Simulation summary

## Ba2LaNbO6 (space group C2/m), Mn substituting for Nb, 1 in 4
vdW-DF results
remark: doubtful: it includes the strain energy of another functional's geometry
substitutional energy: 5.57 eV

## Tl2CdGeSe4 (space group #121)
r2SCAN results
unit cell dimension a: 8.107 Å
length of lattice vector c: 6.788 Å
D_calc: 6.772 g/cm3
average nearest-neighbour interatomic distance: 2.668 Å
shortest interatomic distance: 2.384 Å
experimental value: a = 8.014, c = 6.723 Å (powder X-ray diffraction), density 6.995 g/cm³ (tetragonal, calculated from X-ray cell)

## Ba2ZnNAs (space group P21/m), (010) surface, 6.2 Å film
HSE06 results
average nearest-neighbour interatomic distance: 2.234 Å
slab thickness between the outermost nuclei: 4.489 Å
shortest interatomic distance: 1.792 Å

## Pt2Zn4AlSi (space group P-6m2), (11-20) surface, 10.4 Å film
r2SCAN+SOC results
remark: doubtful: it includes the strain energy of another functional's geometry
surface formation energy: 1.31 J/m²

## VB3 (space group C2/m), Al substituting for B (4-fold site), 1 in 18
r2SCAN results
unit cell dimension a: 7.752 Å
b: 2.982 Å
length of lattice vector c: 5.938 Å
⟨dNN⟩ (dopant site, 4-fold coordination): 2.091 Å
ΔV/V (per-atom volumes): 5.059 %

## Sc2CoAl8 (space group #123), neutral Al self-interstitial, 33-atom supercell, elemental reference states
r2SCAN+rVV10 results
formation energy: 1.50 eV

## CdGePAs (space group #9)
HSE06 results
calculated VBM–CBM gap: 1.06 eV

## TiFeIrGa (space group #216), Pt-on-Ir substitution, sublattice concentration 1/8
r2SCAN results
remark: doubtful
cell spin magnetic moment: 1.087 μB
largest on-site spin moment: 1.107 μB

## NiAgCu2 (space group #160)
PBEsol results
volume: 12.5 Å³/atom

## Hf2TiInC (space group #123), neutral C vacancy defect, 30-atom supercell, elemental reference states
HSE06 results
remark: doubtful: it includes the strain energy of another functional's geometry
formation energy: 2.24 eV

## CaTi2Ga4 (space group #139), (100) slab, 3.4-Å-thick slab
r2SCAN results
work function Φ: 4.52 eV

## zirconium(IV) oxide (space group #12), neutral Zr vacancy defect (site 2 of 2), periodic cell with 36 atoms
r2SCAN results
remark: doubtful: two programs disagree under PBEsol
cell spin magnetic moment: 4 μB
largest on-site spin moment: 0.806 μB

## VMn3Te8, neutral antisite vanadium on the Mn sublattice in a sheet, periodic cell with 36 atoms
HSE06 results
work function Φ: 5.38 eV

## Y6In2O (space group #225)
LDA results
electronic density of states near the Fermi level (within about 0.4 eV): 0.884 states/eV per atom

## Hf4Zr2TiN7 (space group R3m)
vdW-DF3-opt1 results
electronic density of states near the Fermi level (within about 0.4 eV): 0.339 states/eV per atom

## Hg3SeTe2 (space group #44), (010) slab, 13.6-Å-thick slab
HSE06 results
EA: 4.57 eV